Computed values

formula; case; observed; method; volume [Å³/atom]
NaCl-type TbN; uniaxial strain ∥ [111]: -1.6%; unstrained TbN (Fm-3m): volume 15.01 Å³/atom (diffraction); PET-OMat-S (machine-learned potential); 15.0